crystal & symmetry & system & measured & functional & result \\
\hline
monoclinic C$_{10}$H$_{10}$Cl$_4$N$_2$Pt & C2/m & under an applied pressure of 2 GPa & - & WC & calculated lowest direct bandgap 0.875 eV \\
tetragonal Ge1 O4 Pb2 & I4/mmm & under an applied pressure of 16 GPa & - & r2SCANh & calculated lowest direct bandgap 3.132 eV \\
monoclinic Cs2 H1 K1 O8 Te2 & C2/m & - & - & HSE06 & calculated lowest direct bandgap 4.846 eV \\
triclinic C$_{24}$H$_{10}$F$_{24}$N$_{10}$Rh$_2$ & P-1 & - & - & vdW-DF-cx & calculated lowest direct bandgap 2.341 eV \\
Au2ScInS4 & P2221 & - & - & HSE06 & calculated lowest direct bandgap 2.365 eV \\
wurtz-kesterite Cu$_2$ZnSiS$_4$ & - & - & Cu2ZnSiS4 (wurtz-stannite, Pmn21): smallest direct gap = 3.32 eV (300 K) & evGW0@PBEsol & calculated lowest direct bandgap 2.736 eV \\
orthorhombic O9 Sr3 Ti2 Zr1 & Cmmm & under an applied pressure of 6 GPa & - & B3LYP & calculated lowest direct bandgap 4.413 eV \\
monoclinic Al3 Ga1 Ru2 & C2 & - & - & B1WC & calculated lowest direct bandgap 1.898 eV \\
cubic Hf1 O6 Sn2 Sr1 & F-43m & - & - & PBEsol & calculated lowest direct bandgap 2.873 eV \\
rhombohedral perovskite LaAlO$_3$ & - & shear strain of +2.4% between the [1-100] and [11-20] directions & unstrained LaAlO3 (R-3c): band gap = 5.6 eV (single crystal, optical measurement) & HSE06 & calculated lowest direct bandgap 5.221 eV; energy relative to the unstrained structure 1.933 meV atom⁻¹; shear component of the stress tensor 2.710 GPa \\
Hg2TlAlCl4 & Cm & - & - & DD-r2SCANH & calculated lowest direct bandgap 2.427 eV \\
CsNa2VO4 & I-42m & - & - & SCAN+rVV10 & calculated lowest direct bandgap 4.138 eV \\
fluorite-type SiO$_2$ & Fm-3m & - & SiO2 (P42/mnm): optical gap = 8.75 eV (single crystal, 290 K, optical absorption threshold) & TM & calculated lowest direct bandgap 2.047 eV \\
cubic Ag3 O4 V1 & P-43m & - & - & HSE06 & calculated lowest direct bandgap 2.684 eV \\
monoclinic C$_2$H$_9$N$_4$Te$_4$P & Cc & - & - & HSE06+D3(BJ) & calculated lowest direct bandgap 1.673 eV; harmonic mean of the directional hole effective masses 0.869 m_e \\
Mg3Al2SiO8 & Cm & +1% biaxial strain in the (010) plane & - & DD-PBE0 & calculated lowest direct bandgap 6.718 eV \\
LuAgMo2O8 & P-3m1 & - & LuAgMo2O8 (scheelite-type, I41/a): band gap = 3.08 eV & AM05 & calculated lowest direct bandgap 3.405 eV \\
rhombohedral Al1 S1 Sb1 Zn1 & R3m & constrained to the CdAlSbS lattice & - & HSEsol & calculated lowest direct bandgap 0.450 eV \\
InAlO3 & R3c & -3% biaxial strain in the (10-10) plane & - & HSEsol & calculated lowest direct bandgap 4.086 eV \\
SrIn2CdCl6 & R3 & on the lattice of CaIn2CdCl6 & - & HLE16 & calculated lowest direct bandgap 4.026 eV \\
tetragonal Ca2 H4 Pd1 & I4/mmm & - & - & SOGGA11 & calculated lowest direct bandgap 0.595 eV \\
antifluorite Ca$_2$Ge & - & - & - & r2SCAN & calculated lowest direct bandgap 0.826 eV \\
cubic Br6 Sb1 Tl3 & Fm-3m & - & - & HSE06@PBE & calculated lowest direct bandgap 1.289 eV \\
CdHgGe2P3As & P1 & on the lattice of ZnHgGe2P3As & - & HSE06 & calculated lowest direct bandgap 1.415 eV \\